Simulation summary

With r²SCANh, we obtain for Sc7InN8 [#10] a calculated min. direct gap of 1.426 eV.
With HSE06@PBE, we obtain for Ba2BiTaS6 [#225] (at 8 GPa) a calculated min. direct gap of 1.704 eV.
Calculations on SnSi3 [R3m] (+0.5% uniaxial strain along [11-20]) with AM05 (remark: doubtful: the gap is so narrow that the bands may be crossed or inverted) yield a calculated min. direct gap of 0.293 eV.
Calculations on Si3Ge3N8 [#6] (-0.75% biaxial strain in the (001) plane) with PBE0@PBE yield a calculated min. direct gap of 5.689 eV.
Calculations on Ga3AlO6 [#8] (at 6 GPa) with PBE0@PBE yield a calculated min. direct gap of 5.519 eV. As measured, Al0.5Ga1.5O3 (alloy, monoclinic beta, C2/m) has a band gap of 5.15 eV (film, XPS energy loss onset).
With DFT (r2SCAN), we obtain for TiGe3O8 [#12] (+2% biaxial strain in the (010) plane, other dimensions held) a calculated min. direct gap of 2.397 eV.
With PBE+D3, we obtain for In2GaAlSb4 [#25] (+2% uniaxial strain along [010], other dimensions held) a calculated min. direct gap of 0.189 eV.
With HSE03, we obtain for SnGeO4 [#65] a calculated min. direct gap of 2.090 eV.
With hybrid DFT (HSE06), we obtain for HfTi3O8 [C2/m] (+1.5% uniaxial strain along [001]) a calculated min. direct gap of 3.474 eV.
With hybrid DFT (HSE06), we obtain for LiBiSCl2 [#63] a calculated min. direct gap of 3.234 eV.
With GW (G₀W₀@PBE), we obtain for GeH [#164] (on the lattice of SiH) a calculated min. direct gap of 2.803 eV.
Calculations on Pb2GeSiO8 [#82] (on the lattice of Sn2GeSiO8) with DFT (PBEsol) yield a calculated min. direct gap of 0.634 eV.